Computed values

formula, space group, experimental value, theory, atomic volume [Å3/atom]
mercury(II) sulfide, "P63mc, No. 186", HgS (F-43m): volume 25.05 Å³/atom (diffraction), Stillinger-Weber (force field), 25.1